Computed values

Formula & Symmetry & System & Theory & Volume [Å³/atom] & measured \\
\hline
cristobalite-type boron arsenate & - & (110) in-plane biaxial strain of +1% & PET-MAD-S 1.6+D3(BJ) (machine-learned potential) & 11.4 & unstrained BAsO4 (I-4): volume 11.26 Å³/atom (diffraction) \\
Ba2ZrSnO6 & Fm-3m & - & rigid-ion Morse (force field) & 14.4 & - \\
RuTe2 & Pa-3 & - & DFT (PBEsol) & 22.3 & volume 21.75 Å³/atom (diffraction) \\
Tl3SbCl6 & Fm-3m, cubic & under 6 GPa pressure & PET-OMat-S (machine-learned potential) & 29.6 & - \\
Si2GeO6 & C222, orthorhombic & under 7.5 GPa pressure & PET-OMAD-S+D3(BJ) (machine-learned potential) & 13.6 & - \\
TiSO5 & Pnma, orthorhombic & - & rSCAN & 13.6 & volume 12.95 Å³/atom (298 K, diffraction) \\
Ti2SiGe & Pmmm, orthorhombic & (100) in-plane biaxial strain of -2.4% & DFT (PBE) & 15.1 & - \\
WO2 & I41/amd & - & DFT (PBEsol) & 10.7 & WO2 (P21/c): volume 11.09 Å³/atom (diffraction) \\
RuNiSi4 & R-3m, rhombohedral & - & DFT (PBE) & 14.3 & - \\
HfTiB2 & Pmc21, orthorhombic & (001) in-plane biaxial strain of -3% & DFT (PBE) & 11.3 & - \\
InGaAl2O6 & R3, rhombohedral & - & DFT (PBEsol) & 9.8 & - \\
LaLuO3 (lanthanum lutetium oxide) & P3m1, trigonal & - & DFT (PBE) & 14.7 & - \\
PbF2 (plumbous fluoride) & Fm-3m, cubic & (001) in-plane biaxial strain of -2.4% & PET-OMAD-S (machine-learned potential) & 16.7 & unstrained PbF2 (Fm-3m): volume 17.46 Å³/atom (diffraction) \\
BaHfGe2Cl & Cc, monoclinic & -2.4% axial strain in the [100] direction & DFT (PBEsol) & 25.4 & - \\
Hf2Ta5N7 & C2/m, monoclinic & - & DFT (PBE) & 11.0 & - \\
Cd5ZnS5Se & P2, monoclinic & +3% axial strain in the [001] direction & DFT (PBEsol) & 24.4 & - \\
Sn2Zr2CGe3 & R3m, rhombohedral & - & DFT-LDA & 23.4 & - \\
3R-tungsten(IV) sulfide & - & (0001) in-plane biaxial strain of -2.4% & GFN1-xTB (tight binding) & 16.3 & unstrained WS2 (R3m): volume 17.74 Å³/atom (diffraction) \\
PtPdNi2Ge4 & Pm, monoclinic & -3.6% axial strain in the [010] direction & DFT (PBEsol) & 14.6 & - \\
RuO2 & P42/mnm & -1.2% biaxial strain in the (001) plane & MACE-MPA-0 (machine-learned potential) & 10.8 & unstrained RuO2 (P42/mnm): volume 10.46 Å³/atom (diffraction) \\
LaSbFe2O6 & R3 & - & DFT (PBE) & 12.0 & - \\
Mn3Co2Ni & P4/mmm, tetragonal & - & PET-OMat-S (machine-learned potential) & 11.9 & - \\
TiSiC2 & R3m, rhombohedral & -0.8% axial strain in the [0001] direction & r²SCAN+D3(BJ)-ATM & 11.6 & - \\
CuAu-ordered GaAlN2 & - & - & r2SCAN meta-GGA & 10.9 & - \\
In2AlAsSb2 & P3m1, trigonal & (0001) in-plane biaxial strain of +3% & r²SCAN+rVV10 & 32.0 & - \\
W2O3S3 & Cmm2 & at 4 GPa & PET-OMAD-S (machine-learned potential) & 19.2 & - \\
GaAlAsSb & P3m1, trigonal & - & PBE+D3(BJ) & 25.7 & - \\
B4 zinc monoxide & - & - & PET-OMat-S (machine-learned potential) & 12.4 & volume 11.80 Å³/atom (diffraction) \\
B2 AgCd & - & - & DFT (PBEsol) & 18.2 & volume 18.46 Å³/atom (diffraction) \\
PbSrSn2Se6 & Imm2, orthorhombic & - & PET-MAD-S 1.6 (machine-learned potential) & 28.3 & - \\
NaLiO2 & P63/mmc, hexagonal & - & PET-OMAD-S (machine-learned potential) & 10.5 & - \\
IrNiSi2 & Pmm2 & -1% biaxial strain in the (001) plane & PET-OMAD-S (machine-learned potential) & 12.3 & - \\